Simulation summary

Co$_{2}$Mn$_{3}$CrO$_{8}$ (space group R$\bar{3}$m); DFT-r2SCAN; largest site-resolved magnetic moment 3.49 μ_B; μ$_{0M}$ 0.72 T; magnitude of the spin polarization at the Fermi level 100 %; energy by which FM order is favored over the best competing order -154 meV per magnetic atom
CuRhF6 (space group P312); DFT-r2SCAN; largest site-resolved magnetic moment 0.99 μ_B; μ$_{0M}$ 0.00 T; energy by which FM order is favored over the best competing order -18 meV per magnetic atom
CaEu$_{2}$Cl$_{2}$F$_{4}$ (space group I4/mmm); DFT-r2SCAN; largest site-resolved magnetic moment 6.76 μ_B; μ$_{0M}$ 1.05 T; energy by which FM order is favored over the best competing order 0.0 meV per magnetic atom
Mg$_{8}$Zr$_{2}$As$_{3}$Se$_{7}$ (space group P$\bar{6}$m2); DFT (LDA) (remark: the magnetic order is undecided); largest site-resolved magnetic moment 0.05 μ_B; μ$_{0M}$ 0.01 T; magnitude of the spin polarization at the Fermi level 16 %; energy by which FM order is favored over the best competing order 1 meV per magnetic atom
Co$_{6}$IrPd (space group Fm$\bar{3}$m); DFT-r2SCAN; largest site-resolved magnetic moment 2.12 μ_B; μ$_{0M}$ 1.59 T; magnitude of the spin polarization at the Fermi level 57 %; energy by which FM order is favored over the best competing order 153 meV per magnetic atom
Cu$_{2}$NiO$_{4}$ (space group Fd$\bar{3}$m); DFT-r2SCAN; largest site-resolved magnetic moment 1.70 μ_B; μ$_{0M}$ 0.00 T; magnitude of the spin polarization at the Fermi level 0.0 %; energy by which FM order is favored over the best competing order -19 meV per magnetic atom
Na$_{6}$OsO$_{6}$ (space group R$\bar{3}$); DFT-r2SCAN; largest site-resolved magnetic moment 0.90 μ_B; μ$_{0M}$ 0.00 T; energy by which FM order is favored over the best competing order -4 meV per magnetic atom
MnGaGe (space group P4/nmm); DFT-r2SCAN; largest site-resolved magnetic moment 3.42 μ_B; μ$_{0M}$ 0.00 T; magnitude of the spin polarization at the Fermi level 0.0 %; energy by which FM order is favored over the best competing order -17.8 meV per magnetic atom [experimental value: ordered moment = 1.66 μB (Cu2Sb type, for Mn, M(I) site), saturation magnetisation = 0.417 T (293 K)]
GdPdSb (space group P6$_{3}$mc); DFT-PBE; largest site-resolved magnetic moment 6.94 μ_B; μ$_{0M}$ 1.17 T; magnitude of the spin polarization at the Fermi level 40 %; energy by which FM order is favored over the best competing order 3 meV per magnetic atom
Cs$_{2}$LiCr$_{3}$F$_{12}$ (space group R$\bar{3}$m); r2SCAN+U (remark: the magnetic order is undecided); largest site-resolved magnetic moment 2.37 μ_B; μ$_{0M}$ 0.39 T; energy by which FM order is favored over the best competing order 0.0 meV per magnetic atom
RbSb (space group Cmmm); r2SCAN+rVV10; largest site-resolved magnetic moment 0.15 μ_B; μ$_{0M}$ 0.00 T; magnitude of the spin polarization at the Fermi level 0.0 %
Co$_{5}$InGa$_{4}$ (space group R$\bar{3}$m); DFT-r2SCAN; largest site-resolved magnetic moment 0.99 μ_B; μ$_{0M}$ 0.19 T; magnitude of the spin polarization at the Fermi level 2 %
NaNi$_{4}$O$_{4}$F (space group I4/mmm); r2SCAN+rVV10; largest site-resolved magnetic moment 1.57 μ_B; μ$_{0M}$ 0.00 T; energy by which FM order is favored over the best competing order -147 meV per magnetic atom
CuCr2Te4 (space group Fd-3m); r2SCAN+rVV10; largest site-resolved magnetic moment 3.07 μ_B; μ$_{0M}$ 0.37 T; magnitude of the spin polarization at the Fermi level 39 %; energy by which FM order is favored over the best competing order 37 meV per magnetic atom [experimental value: ordered moment = 3.1118 μB (spinel, for Cr, 4.2 K, B site), saturation moment per atom = 0.704 μB (spinel, 4 K)]
MgNiO$_{2}$ (space group R$\bar{3}$m); r2SCAN+U; largest site-resolved magnetic moment 1.69 μ_B; μ$_{0M}$ 0.00 T; energy by which FM order is favored over the best competing order -3 meV per magnetic atom
CuNi2F6 (space group C2/m); DFT-PBE; largest site-resolved magnetic moment 1.55 μ_B; μ$_{0M}$ 0.33 T
AlCrO$_{4}$ (space group Cmcm); r2SCAN+U; largest site-resolved magnetic moment 0.76 μ_B; μ$_{0M}$ 0.00 T; energy by which FM order is favored over the best competing order -2 meV per magnetic atom
BaMn$_{2}$CmO$_{6}$ (space group P4/mmm); r2SCAN+U; largest site-resolved magnetic moment 6.64 μ_B; μ$_{0M}$ 0.00 T; magnitude of the spin polarization at the Fermi level 100 %; energy by which FM order is favored over the best competing order -5 meV per magnetic atom
Mg$_{4}$MnTe$_{4}$S (space group I$\bar{4}$); r2SCAN+rVV10; largest site-resolved magnetic moment 4.39 μ_B; μ$_{0M}$ 0.00 T; energy by which FM order is favored over the best competing order -1 meV per magnetic atom
MnMoO$_{4}$·H$_{2}$O (space group C2/c); r2SCAN+U+rVV10; largest site-resolved magnetic moment 4.13 μ_B; μ$_{0M}$ 0.00 T; energy by which FM order is favored over the best competing order -8 meV per magnetic atom
Fe$_{2}$MnSi (space group P4/mmm); DFT-r2SCAN; largest site-resolved magnetic moment 2.70 μ_B; μ$_{0M}$ 1.81 T; magnitude of the spin polarization at the Fermi level 25 %; energy by which FM order is favored over the best competing order 58 meV per magnetic atom [experimental value: Fe2MnSi (Fm-3m): saturation moment per atom = 0.4625 μB (2 K, spontaneous magnetization)]
Na2CaFe2O5 (space group C2); r2SCAN+U; largest site-resolved magnetic moment 4.03 μ_B; μ$_{0M}$ 0.00 T; energy by which FM order is favored over the best competing order -30.1 meV per magnetic atom
Ni(OH)$_{3}$ (space group P1); r2SCAN+U+rVV10; largest site-resolved magnetic moment 1.62 μ_B; μ$_{0M}$ 0.25 T; energy by which FM order is favored over the best competing order 16 meV per magnetic atom
Cs$_{2}$CuFeO$_{4}$ (space group I$\bar{4}$); r2SCAN+rVV10; largest site-resolved magnetic moment 2.88 μ_B; μ$_{0M}$ 0.25 T; magnitude of the spin polarization at the Fermi level 100 %; energy by which FM order is favored over the best competing order 146 meV per magnetic atom
GdCu$_{2}$Br$_{5}$ (space group I4/m); r2SCAN+rVV10; largest site-resolved magnetic moment 6.96 μ_B; μ$_{0M}$ 0.00 T; energy by which FM order is favored over the best competing order -1 meV per magnetic atom
K2Cd2MnS4 (space group C2/c); DFT-r2SCAN; largest site-resolved magnetic moment 4.02 μ_B; μ$_{0M}$ 0.00 T; energy by which FM order is favored over the best competing order -214.1 meV per magnetic atom
PaPtZn (space group P63/mmc); DFT-r2SCAN (remark: the magnetic order is undecided); largest site-resolved magnetic moment 0.71 μ_B; μ$_{0M}$ 0.19 T; magnitude of the spin polarization at the Fermi level 20 %; energy by which FM order is favored over the best competing order 4 meV per magnetic atom
TlVCl$_{3}$ (space group P6$_{3}$/mmc); r2SCAN+U; largest site-resolved magnetic moment 2.44 μ_B; μ$_{0M}$ 0.00 T; energy by which FM order is favored over the best competing order -112.8 meV per magnetic atom
Lu$_{2}$OsCl$_{2}$ (space group R$\bar{3}$m); r2SCAN+rVV10; largest site-resolved magnetic moment 0.10 μ_B; μ$_{0M}$ 0.07 T; magnitude of the spin polarization at the Fermi level 14 %; energy by which FM order is favored over the best competing order 10 meV per magnetic atom
VFeSb (space group F-43m); r2SCAN+rVV10; largest site-resolved magnetic moment 1.57 μ_B; μ$_{0M}$ 0.00 T; magnitude of the spin polarization at the Fermi level 100 %
VOF$_{2}$ (space group Ima2); DFT-PBE; largest site-resolved magnetic moment 0.76 μ_B; μ$_{0M}$ 0.00 T; magnitude of the spin polarization at the Fermi level 0.0 %; energy by which FM order is favored over the best competing order -8 meV per magnetic atom
K$_{2}$NiMo$_{2}$O$_{8}$ (space group Cmce); r2SCAN+U; largest site-resolved magnetic moment 1.69 μ_B; μ$_{0M}$ 0.00 T; energy by which FM order is favored over the best competing order -3 meV per magnetic atom